DFT results

CoTlF4 in P4/mbm was studied in r2SCAN+U, where its mean atomic volume equals 15 Å^3/atom.
Within DFT (PBE), ordered Ga0.5Al0.5N in Pna21 is found to have a G-modulus of 112 GPa and an elastic modulus of 278 GPa.
Within r2SCAN, quasi-harmonic to first order, ordered Zr0.5Ti0.5B2 in P6/mmm is found to have a mean linear thermal expansion coefficient at 300 K from r2SCAN of 5.1 ppm/°C, a mean linear CTE (300–1000 K, r2SCAN) of 7.0 ppm/°C, a r2SCAN Grüneisen parameter γ at 300 K of 1.35 and a (∂P/∂T)_V at 300 K (r2SCAN) of 3.67 MPa/K.
BiLaNa2S4 in I-4m2 was studied in rev-vdW-DF2, where its calculated energy band gap equals 1.1 eV.
ordered IrGe0.25Si0.75 in Pm was studied in DFT (r2SCAN), where its mean atomic volume equals 15 Å^3/atom.
MoCs2Br4 in P4/mmm was studied in r2SCAN+rVV10, where its max. atomic moment equals 0.76 Bohr magnetons, its saturation magnetic polarisation Js equals 0.00 T and its ferromagnetic stabilization energy relative to the lowest competing magnetic order equals -136 meV per magnetic atom.
Within r2SCAN+U, Pb8BeMn8O32B7 in P1 is found to have a B0 of 68 GPa.
Within DFT (r2SCAN), MnMg2F6 in P42/mnm (remark: the magnetic order is undecided) is found to have a magnetic moment of 0.6 Bohr magnetons per atom.
Within a learned potential, FeCuLuO4 in Cm (pair: Cu Fe) is found to have a lowest antisite-pair formation energy from a machine-learning interatomic potential of -1.04 eV and a ΔE of the lowest-energy competing ordering in a small cell (machine-learning potential) of -58 meV/atom.
Y3Na3I4Br8 in P2/m was studied in DFT (PBE), where its calculated density equals 2.78 g/cc and its E_coh equals 3.44 eV atom⁻¹.
Within the RPA on formation and cohesion (on PBEsol's orbitals), CoLi2Si3 in P63/mmc is found to have a RPA cohesive energy of 3.65 eV atom⁻¹.
Within hybrid DFT (HSE06), CuHg2AsSe4 in Cmc21 is found to have a calculated minimum direct band gap of 1.29 eV and a calculated band gap including spin-orbit coupling of 1.28 eV.
Mg2LiB in P-3m1 was studied in DFT (r2SCAN), where its magnetic moment equals 0.0 Bohr magnetons per atom.
MgSn in Fm-3m was studied in DFT (r2SCAN), where its formation enthalpy equals 0.1 eV atom⁻¹.
Within DFT (PBE), Ga3Co5Ti3 in P3m1 is found to have a magnetic moment of 0.0 Bohr magnetons per atom.
half-Heusler NiScSb was studied in DFT (r2SCAN), where its calculated density equals 6.67 g/cc and its E_coh equals 4.73 eV atom⁻¹.
Within r2SCAN+U, HfCoO3 in R-3 is found to have a calculated density of 8.20 g/cc and an energy above the convex hull of competing phases of 82 meV/atom.
Within DFT (r2SCAN), MnCu3Pb4O12 in R3 is found to have a mean atomic volume of 12 Å^3/atom.
Pd3I4Cl2 in I4122 was studied in DFT (PBE), where its mean atomic volume equals 83 Å^3/atom.
RuFeSb in F-43m was studied in DFT (r2SCAN), where its calculated density equals 8.54 g/cc, its energy above the convex hull of competing phases equals 132 meV/atom, its E_coh equals 4.51 eV atom⁻¹ and its Fermi-level density of states equals 0.29 per eV per atom.
Experiment gives Mn6YGe6 (P6/mmm) an ordered moment of 1.98 μB (for Mn, 2 K, neutron diffraction). Mn6YGe6 in P6/mmm was studied in DFT (r2SCAN), where its max. atomic moment equals 2.46 Bohr magnetons, its saturation magnetic polarisation Js equals 0.00 T, its Fermi-level spin polarization magnitude equals 0.0 % and its ferromagnetic stabilization energy relative to the lowest competing magnetic order equals -18 meV per magnetic atom.
BeCo in Pm-3m was studied in DFT (PBE), where its formation enthalpy equals -0.3 eV atom⁻¹.
Cs2GeF6 in Fm-3m was studied in r2SCAN+rVV10, where its calculated energy band gap equals 7.4 eV.
Experiment gives CuFeSe2 (eskebornite, Pm-3m) a density of 5.44 g/cm³ (calculated from X-ray cell). CuFeSe2 in Fmm2 was studied in DFT (r2SCAN), where its calculated density equals 5.45 g/cc and its E_coh equals 3.74 eV atom⁻¹.